Computed values

L10 NiFe in P4/mmm, +1.5% uniaxial strain along [001]
functional: PBEsol
magnetization M: 1.64 μ_B/atom
experimental value: unstrained NiFe (alloy, Fm-3m): saturation moment per atom = 1.64 μB (magnetic induction)

MoCr3O8 in P2/m, -2.4% uniaxial strain along [001]
functional: PBE+U
magnetization M: 0.62 μ_B/atom